Calculated properties

When orthorhombic Al6NP5 (C222) is calculated with PBEsol, the atomic volume is 18.5 Å³ per atom.
In the lab, Cd0.8Zn0.2O (alloy, Fm-3m) shows an optical gap of 2.52 eV (film, Optical gap). When rhombohedral Cd4ZnO5 (cadmium zinc oxide) (R-3m) (biaxially strained by +1.6% in the (0001) plane) is calculated with LDA, the theoretical band-gap energy is 0.00 eV.
Measurements on SnO (P4/nmm) find a formation enthalpy of -281 kJ/mol, or -1.46 eV/atom (298 K). We ran MACE-MPA-0 (machine-learned potential) on orthorhombic SnO (tin oxide) (Cmce) (optimized starting from the Cmc2_1 phase) (remark: doubtful: it includes the strain energy of another functional's geometry) and found that its formation energy per atom is -1.28 eV per atom.
We ran PET-OMat-S (machine-learned potential) on monoclinic TeMoN3F3 (Cm) and found that its atomic volume is 25.1 Å³ per atom.
Experimentally, unstrained Zn2InGaO5 (P63/mmc) has an electron mass of 0.2 m_e (Seebeck coefficient against carrier density). When Zn2InGaO5 (P63/mmc) (+3% biaxial strain in the (0001) plane) is calculated with PBE, the average electron effective mass is 0.17 m₀.
In the lab, unstrained Se (P3221) shows a smallest direct gap of 1.95 eV (at an unstated temperature). When trigonal Se (P3121) (biaxially strained by +1.2% in the (0001) plane) is calculated with revPBE+D3(BJ), the theoretical lowest direct band-gap energy E_dir is 0.489 eV.
We ran SevenNet-l3i5 (machine-learned potential) on cubic Pb2BiTaO6 (lead bismuth tantalum oxide) (Fm-3m) and found that its formation energy per atom is -1.63 eV per atom.
We ran PBE on tetragonal LaCuZr2O6 (lanthanum copper zirconium oxide) (P4/mmm) (remark: without LO-TO splitting) and found that its top zone-centre optical mode is 726 1/cm.
When monoclinic Ge4N4OS (Cm) (+2% axial strain along [010] at fixed cross-section) is calculated with SevenNet-0 (machine-learned potential), the E_strained − E_unstrained is 2.509 meV per atom and the applied uniaxial stress (σ > 0 for tension) is 2.688 GPa.
We ran PBEsol on PtAs2 (Pnnm) and found that its lowest ω_opt(Γ) (< 0 if imaginary) is 94.47 1/cm.
When rhombohedral LaPb2TaO6 (lanthanum lead tantalum oxide) (R3) is calculated with MS2 (remark: doubtful: it includes the strain energy of another functional's geometry), the formation energy per atom is -2.38 eV per atom.
When alpha-LiAlO2 (R-3m) (+1% biaxial strain in the (0001) plane, other dimensions held) is calculated with PET-OMat-S (machine-learned potential) (remark: without LO-TO splitting), the top zone-centre optical mode is 687 1/cm.
We ran PBE on orthorhombic HfZr2O6 (hafnium zirconium oxide) (Immm) and found that its average electron effective mass is 0.87 m₀.
When rhombohedral InAl4Sb5 (indium aluminum antimonide) (R3m) is calculated with r²SCAN, the theoretical lowest direct band-gap energy E_dir is 1.201 eV.
When CuAsCl4 (C2/m) is calculated with PBEsol0, the theoretical band-gap energy is 2.42 eV.
When InAl3O6 (Cm) (-1.6% biaxial strain in the (001) plane) is calculated with PBEsol, the E_strained − E_unstrained is 3.523 meV per atom and the mean in-plane stress (negative in compression) is -3.561 GPa.
When orthorhombic HfPtSi2 (hafnium platinum silicide) (Pmc21) (biaxially strained by -3.6% in the (010) plane, cell otherwise fixed) is calculated with LDA (remark: doubtful: it relaxed to a cell whose proportions differ from the given one's by over 8%), the average DOS within approximately ±0.2 eV of the Fermi level is 0.430 states/eV per atom, the E_strained − E_unstrained is 45.65 meV per atom and the mean in-plane stress (negative in compression) is -14.30 GPa.
When tetragonal Ge9Si (I-4m2) (+1.5% shear, axes [100] and [001]) is calculated with PBEsol (remark: without LO-TO splitting), the top zone-centre optical mode is 388 1/cm.
When orthorhombic Si3GeO8 (Pmmm) (uniaxially strained by +0.5% along [100]) is calculated with PBE0@PBE, the theoretical lowest direct band-gap energy E_dir is 6.822 eV.
When Pb3Si5 (Pmm2) (+1% biaxial strain in the (001) plane) is calculated with PET-OMat-S (machine-learned potential), the E_strained − E_unstrained is 0.710 meV per atom and the mean in-plane stress (negative in compression) is 0.431 GPa.
When AlB5As6 (Pm) (+2% biaxial strain in the (100) plane) is calculated with rev-vdW-DF2, the theoretical lowest direct band-gap energy E_dir is 0.727 eV.
We ran PBEsol on orthorhombic NaTlZn2F6 (sodium thallium zinc fluoride) (Pmm2) (pressure: 2.5 GPa) (remark: doubtful) and found that its harmonic average of the effective mass of holes over crystal directions is 1.458 m₀.
When orthorhombic CuCoPtNi intermetallic (Pmmm) is calculated with LDA, the lattice parameter a is 3.562 angstrom, the unit cell dimension b is 3.592 angstrom, the lattice parameter c is 3.615 angstrom, the ρ_calc is 13.51 g/cm^3, the average distance from each atom to its closest neighbor is 2.529 angstrom and the shortest Ni nearest-neighbour distance is 2.529 angstrom.
When Sr2ScTaO6 (P4/mmm) is calculated with WC, the harmonic average of the effective mass of holes over crystal directions is 1.429 m₀.
When monoclinic SnGe3O8 (P2) (uniaxially strained by -1% along [001]) is calculated with PET-OMat-S (machine-learned potential), the atomic volume is 10.2 Å³ per atom.
We ran MACE-MPA-0 (machine-learned potential) on orthorhombic Si2CN4 (Aea2) (biaxially strained by +3.6% in the (001) plane, cell otherwise fixed) and found that its E_strained − E_unstrained is 47.22 meV per atom and its mean in-plane stress (negative in compression) is 14.19 GPa.
When Mg3ZnSi2O8 (R-3m) is calculated with mBJ, the average electron effective mass is 0.42 m₀.
We ran r²SCAN on monoclinic TiSiO4 (P2) and found that its atomic volume is 15.4 Å³ per atom.
We ran HSE06@PBE on orthorhombic Ge2N2O (Imm2) (uniaxially strained by +1.5% along [010]) and found that its theoretical lowest direct band-gap energy E_dir is 4.037 eV.
In the lab, unstrained LiFePO4 (olivine, Pnma) shows an ordered moment of 3.8 μB (for Fe, neutron diffraction). We ran LDA+U on orthorhombic LiFePO4 (Pnma) (biaxially strained by -3% in the (001) plane) (remark: not the ground state) and found that its largest on-site spin moment is 3.637 Bohr magnetons.
We ran LDA on Heusler MnFe2Al (remark: not the ground state) and found that its average DOS within approximately ±0.2 eV of the Fermi level is 0.732 states/eV per atom, its average electron speed at the Fermi level is 1.030 10⁵ m/s, its spin polarisation in the vicinity of the Fermi level is 83.03 % and its largest on-site spin moment is 1.936 Bohr magnetons.
In the lab, Ir (Fm-3m) shows a volume of 14.15 Å³/atom (diffraction). We ran PBEsol on hexagonal Ir (P63/mmc) and found that its atomic volume is 14.1 Å³ per atom.